Calculated properties

| crystal | space group | experimental value | method | remark | result |
|---|---|---|---|---|---|
| NbW2 | P-3m1 | - | DFT (r2SCAN) | - | near-Fermi-level density of states (DOS, window half-width ≈ 0.2 eV) 0.726 states/eV per atom; ⟨v$_{F}$⟩ 5.840 10⁵ m/s |
| double perovskite Ba₂CoMoO₆ | - | ordered moment 2 μB (for Co, 4 K, neutron diffraction) | DFT-PBEsol | not the ground state | near-Fermi-level density of states (DOS, window half-width ≈ 0.2 eV) 0.456 states/eV per atom; spin polarization near E$_{F}$ -100 %; maximum local spin moment 2.695 μB |